At the vdW-DF-cx level, Ba2HfZrF12 (C222) (remark: doubtful: it relaxed to a cell whose proportions differ from the given one's by over 8%) shows a heat of formation of -4.2 eV/atom.
At the LDA level, CsRbNa2Cu2P2 (Pm) shows a heat of formation of -0.3 eV/atom.
At the HSE06 level, Li2UBr6 (C2/m) (remark: doubtful: it includes the strain energy of another functional's geometry) shows a heat of formation of -1.8 eV/atom.
According to LDA, La4CuO7 (C2/m) (remark: doubtful: it includes the strain energy of another functional's geometry) has a heat of formation of -3.3 eV/atom.
According to r2SCAN, LaYGa2Al2 (P-3m1) has a heat of formation of -0.7 eV/atom.
At the r2SCAN+SOC level, ScTi3In3 (P63/m) (remark: doubtful: it includes the strain energy of another functional's geometry) shows a heat of formation of -0.3 eV/atom.
According to PET-OMat-S (machine-learned potential), Sc5BiSb3Te (Cmcm) has a heat of formation of -0.9 eV/atom.
According to PET-MAD-S 1.6 (machine-learned potential), MoAl2 (Cmcm) has a heat of formation of -0.3 eV/atom.
At the r2SCAN level, Y6SbTe3S2 (C2/m) shows a heat of formation of -1.8 eV/atom.
At the r2SCAN level, ScTiIr (P-62m) shows a heat of formation of -0.8 eV/atom.
According to r2SCAN+D3(BJ), TiVSnS6 (R3) has a heat of formation of -1.0 eV/atom.
According to HSE06, hexagonal VSi2 (remark: doubtful: it includes the strain energy of another functional's geometry) has a heat of formation of -0.5 eV/atom. Measurements on it find a formation enthalpy of -112.4 kJ/mol (powder, high-temperature calorimetry).
According to HSE06, a two-dimensional crystal of CaTlTeI (R3m) (1-layer-thick film) (remark: doubtful: it includes the strain energy of another functional's geometry) has a heat of formation of -1.3 eV/atom.
At the PET-MAD-S 1.6 (machine-learned potential) level, B4AlP3As2 (Imm2) shows a heat of formation of -0.3 eV/atom.
At the PBEsol level, Zr2Te3Se (Cm) shows a heat of formation of -1.0 eV/atom.
According to PET-OMat-S (machine-learned potential), CsRb3Au4 (R-3m) has a heat of formation of -0.3 eV/atom.